When Ni<sub>4</sub>Ba<sub>5</sub>CO<sub>13</sub> [Pm, #6] is calculated with PBE+U, the lattice constant a is 9.133 Å, the lattice constant b is 3.939 Å, the lattice constant c is 9.134 Å and the β of the conventional cell is 90.20 °.
We ran r2SCAN meta-GGA on Sn<sub>3</sub>Si<sub>7</sub> [I-4m2, #119] (uniaxial [001] strain of -1.5%) and found that its lattice constant a is 4.075 Å, its lattice constant c is 28.71 Å, its density is 3.851 g/cm³, its mean distance to the nearest neighbour is 2.465 Å, its shortest distance from Si to its first shell of neighbours is 2.400 Å and its longest distance from Si to its first shell of neighbours is 2.554 Å.
When MnP-type CrP (-0.75% biaxial strain parallel to (001)) is calculated with GGA-PBEsol, the lattice constant a is 5.240 Å, the lattice constant b is 2.994 Å, the lattice constant c is 5.918 Å, the density is 5.934 g/cm³, the mean distance to the nearest neighbour is 2.277 Å and the shortest distance from P to its first shell of neighbours is 2.277 Å. Experimentally, CrP (Pnma) has a = 5.36, b = 3.11, c = 6.02 Å (on the paper's own axes). Experimentally, unstrained CrP (Pnma) has a density of 5.5 g/cm³ (single crystal, 300 K, electrolytic crystals, specific gravity).
We ran r2SCAN meta-GGA on AlRbF<sub>4</sub> [P4/mbm, #127] and found that its lattice constant a is 5.103 Å, its lattice constant c is 6.290 Å, its density is 3.821 g/cm³, its mean distance to the nearest neighbour is 1.977 Å and its shortest distance from Al to another atom is 1.766 Å. Measurements on AlRbF4 (P4/mbm) find a = 5.123, c = 6.282 Å (diffraction).
When Ta3SnS6 [P63/mcm] (-2% biaxial strain in the (0001) plane) is calculated with GGA-PBE, the lattice constant a is 5.690 Å, the lattice constant c is 14.85 Å, the density is 6.810 g/cm³, the mean distance to the nearest neighbour is 2.508 Å, the shortest distance from Ta to its first shell of neighbours is 2.467 Å and the longest distance from Ta to its first shell of neighbours is 2.484 Å.
We ran PBE+U on LiEuAs [Pnma] and found that its lattice constant a is 7.563 Å, its lattice constant b is 4.492 Å and its lattice constant c is 8.086 Å.
We ran PBE+D3(BJ) on PtHfS<sub>2</sub>Se<sub>2</sub> [P2/m, #10] and found that its lattice constant a is 5.889 Å, its lattice constant b is 3.664 Å, its lattice constant c is 5.973 Å, its density is 7.711 g/cm³, its mean distance to the nearest neighbour is 2.489 Å and its β of the conventional cell is 95.60 °.
When SnGeSi<sub>2</sub>O<sub>8</sub> [Cmmm, #65] (-0.8% biaxial strain parallel to (001)) is calculated with GGA-PBE, the lattice constant a is 6.168 Å, the lattice constant b is 6.319 Å, the lattice constant c is 5.825 Å, the density is 5.493 g/cm³, the mean distance to the nearest neighbour is 1.838 Å and the shortest distance from Sn to its first shell of neighbours is 2.014 Å.
When PtCo<sub>2</sub>Fe<sub>3</sub> [P4/mmm, #123] (-0.75% biaxial strain parallel to (001)) is calculated with GGA-PBEsol, the lattice constant a is 3.740 Å, the lattice constant c is 10.08 Å, the density is 11.32 g/cm³, the mean distance to the nearest neighbour is 2.485 Å, the shortest distance from Co to its first shell of neighbours is 2.415 Å and the longest distance from Co to its first shell of neighbours is 2.645 Å.
When beta-TiBr3 [P63/mcm] is calculated with PBE+D3(BJ), the lattice constant a is 6.553 Å, the lattice constant c is 5.894 Å, the density is 4.358 g/cm³, the mean distance to the nearest neighbour is 2.559 Å, the shortest distance from Ti to its first shell of neighbours is 2.559 Å and the longest distance from Ti to its first shell of neighbours is 2.559 Å. Experimentally, it has a = 6.595, c = 6.095 Å (powder). Experimentally, TiBr3 (phase not stated) has a density of 4.4 g/cm³.
We ran PBE+U on Eu<sub>5</sub>B<sub>4</sub>P<sub>6</sub> [P4/mbm, #127] and found that its lattice constant a is 8.561 Å and its lattice constant c is 8.143 Å.
We ran PBE+D3(BJ) on MoWSe<sub>6</sub> [Pmma, #51] (at 0.5 GPa) and found that its lattice constant a is 9.210 Å, its lattice constant b is 9.171 Å, its lattice constant c is 5.959 Å, its density is 4.973 g/cm³, its mean distance to the nearest neighbour is 2.342 Å and its shortest distance from Mo to its first shell of neighbours is 2.244 Å.
We ran GGA-PBEsol on tetragonal CrB [I4<sub>1</sub>/amd, #141] and found that its lattice constant a is 2.893 Å, its lattice constant c is 15.54 Å, its density is 6.415 g/cm³, its mean distance to the nearest neighbour is 1.953 Å, its shortest distance from B to its first shell of neighbours is 1.769 Å and its longest distance from B to its first shell of neighbours is 1.769 Å. Experiment gives it a = 2.94, c = 15.72 Å (MoB type (low-temperature modification)) and a density of 6200 kg/m³ (tetragonal).
We ran GGA-PBEsol on CdZnNF [P3m1, #156] (at 5 GPa) and found that its lattice constant a is 3.844 Å, its lattice constant c is 4.350 Å, its density is 6.289 g/cm³, its mean distance to the nearest neighbour is 2.174 Å and its mean distance from the Zn site to its first shell of neighbours is 2.174 Å.
We ran GGA-PBEsol on MgCa<sub>2</sub>F<sub>6</sub> [Immm, #71] and found that its lattice constant a is 3.755 Å, its lattice constant b is 5.282 Å, its lattice constant c is 11.05 Å, its density is 3.309 g/cm³ and its mean distance to the nearest neighbour is 2.211 Å.
We ran GGA-PBEsol on AlSc<sub>2</sub>YN<sub>4</sub> [C2, #5] (+0.75% biaxial strain parallel to (100)) and found that its lattice constant a is 6.325 Å, its lattice constant b is 12.73 Å, its lattice constant c is 5.579 Å, its density is 4.727 g/cm³, its mean distance to the nearest neighbour is 2.161 Å and its shortest distance from Sc to its first shell of neighbours is 2.140 Å.
We ran GGA-PBE on Tb4Ni13B4 [Cmmm] and found that its lattice constant a is 11.96 Å, its lattice constant b is 12.14 Å and its lattice constant c is 3.890 Å.
When Li<sub>4</sub>Br<sub>3</sub>Cl [Pm-3m, #221] is calculated with GGA-PBE, the lattice constant a is 5.431 Å, the density is 3.140 g/cm³, the mean distance to the nearest neighbour is 2.715 Å, the shortest distance from Li to its first shell of neighbours is 2.715 Å and the longest distance from Li to its first shell of neighbours is 2.715 Å.
When TiZr<sub>2</sub>Pb<sub>3</sub>O<sub>9</sub> [Pm, #6] (-0.8% biaxial strain parallel to (010)) is calculated with r2SCAN meta-GGA, the lattice constant a is 4.209 Å, the lattice constant b is 4.098 Å, the lattice constant c is 12.12 Å, the density is 7.909 g/cm³, the mean distance to the nearest neighbour is 2.054 Å and the shortest distance from Zr to its first shell of neighbours is 1.991 Å.
When MoRe<sub>2</sub>O<sub>9</sub> [P4/mmm, #123] (+1.5% biaxial strain parallel to (110)) is calculated with DFT-LDA, the lattice constant a is 3.760 Å, the lattice constant c is 11.44 Å, the density is 6.287 g/cm³, the mean distance to the nearest neighbour is 1.880 Å, the shortest distance from Mo to its first shell of neighbours is 1.880 Å and the longest distance from Mo to its first shell of neighbours is 1.941 Å.
When InGa2P3 [Imm2] is calculated with GGA-PBEsol, the lattice constant a is 3.936 Å, the lattice constant b is 11.83 Å, the lattice constant c is 5.597 Å, the density is 4.423 g/cm³ and the mean distance to the nearest neighbour is 2.381 Å.
We ran GGA-PBE on TbCoPb [Pmc21] and found that its lattice constant a is 4.731 Å, its lattice constant b is 7.454 Å and its lattice constant c is 7.346 Å.
When NiCoSe<sub>2</sub> [P-3m1, #164] is calculated with GGA-PBEsol, the lattice constant a is 3.613 Å, the lattice constant c is 5.085 Å, the density is 7.962 g/cm³, the mean distance to the nearest neighbour is 2.427 Å, the shortest distance from Co to its first shell of neighbours is 2.411 Å and the longest distance from Co to its first shell of neighbours is 2.542 Å.
When FeIrLi<sub>2</sub>O<sub>4</sub> [R-3m, #166] (at 3 GPa) is calculated with GGA-PBE (remark: doubtful: the run may have ended in a false, metastable or unconverged electronic or spin state), the lattice constant a is 2.996 Å, the lattice constant c is 28.37 Å, the density is 7.364 g/cm³, the mean distance to the nearest neighbour is 2.064 Å, the shortest distance from Fe to its first shell of neighbours is 2.017 Å and the longest distance from Fe to its first shell of neighbours is 2.017 Å.